First-principles data

compound & symmetry & case & functional & remark & result & measured \\
\hline
Hf$_{2}$Zn$_{2}$GeO$_{8}$ & C2/m, No. 12 & - & DFT-LDA & doubtful & harmonic mean of the directional hole effective masses 2.165 m0 & - \\
LaGa2 & P6/mmm & -1.2% biaxial strain in the (11-20) plane & GGA-PBEsol & - & lattice parameter a 4.264 Å; c lattice constant 4.315 Å; ρ$_{calc}$ 6.743 g/cm³; average distance from each atom to its closest neighbor 2.727 Å; d$_{min}$(Ga–first shell) 2.460 Å; distance from Ga to its farthest first-shell neighbor 2.479 Å & unstrained LaGa2 (AlB2 type, P6/mmm): a = 4.32, c = 4.396 Å \\
ordered Cd$_{0.8}$Zn$_{0.2}$O & I4, No. 79 & - & MACE-MPA-0 (machine-learned potential) & - & elastic constant C$_{44}$ 46.89 GPa; polycrystalline Poisson's ratio ν (Hill average) 0.342; longitudinal sound velocity v$_{l}$ (polycrystalline) 4.827 km/s; polycrystalline shear wave velocity 2.368 km/s; Θ$_{D}$ (elastic) 337.3 K & - \\
Be$_{2}$Si$_{2}$NAs$_{3}$ & C2, No. 5 & - & HSE06 hybrid DFT & - & theoretical energy band gap 1.42 eV & - \\
NiPt & Pmmn, No. 59 & ε_[001] = +2%, uniaxial & GGA-PBEsol & - & distance from Pt to its farthest first-shell neighbor 2.818 Å; average transverse strain -0.777 % & - \\
Sc4WMn5 & P4/mmm & - & rev-vdW-DF2+SOC & - & DOS within ~0.2 eV of E$_{F}$ 1.181 states/eV per atom; largest on-site spin moment 2.004 Bohr magnetons; maximum absolute site-resolved orbital moment m$_{orb}$ 0.027 Bohr magnetons & - \\
Fe$_{3}$V & I4/mmm, No. 139 & - & GGA-PBEsol & doubtful & formation energy per atom -0.04 eV per atom & - \\
SnS & P2$_{1}$/m, No. 11 & - & HSE06 hybrid DFT & - & theoretical energy band gap 0.77 eV & SnS (Pnma): band gap 1.06 eV (single crystal, XPS and inverse photoemission) \\
B-Ta2O5 & C2/c & +2.25% uniaxial strain along [100] & TM & - & E$_{strain}$ 4.377 meV/atom; uniaxial stress (+ tensile, − compressive) 5.394 GPa & - \\
AlZnBa$_{2}$ & Imm2, No. 44 & -2.25% (100) biaxial strain, out-of-plane dimension fixed & r2SCAN meta-GGA & - & mean in-plane normal stress in the tension-positive convention -1.743 GPa & - \\
CsCaSbCl6 & P312 & - & MACE-MPA-0 (machine-learned potential) & - & volume 39.5 Å³/atom & - \\
VHfSe$_{2}$Te$_{2}$ & P$\bar{3}$m1, No. 164 & - & DFT-LDA & doubtful & DOS within ~0.2 eV of E$_{F}$ 0.610 states/eV per atom & - \\
MnNF & Pmn2$_{1}$, No. 31 & at 8 gigapascals & HSE06 hybrid DFT & - & theoretical E$_{g}$^dir 1.298 eV; largest on-site spin moment 2.777 Bohr magnetons & - \\
CaBi2HfO6 & R3 & at 8 GPa & r2SCAN meta-GGA & - & median of the optical transition energies 6.912 eV & - \\
Re3Ir & Pm-3m & -2% biaxial strain in the (001) plane & r2SCAN meta-GGA & - & volume 14.3 Å³/atom & - \\
Nb$_{3}$WC$_{2}$N$_{2}$ & P3m1, No. 156 & - & SevenNet-l3i5 (machine-learned potential) & - & volume 11.1 Å³/atom & - \\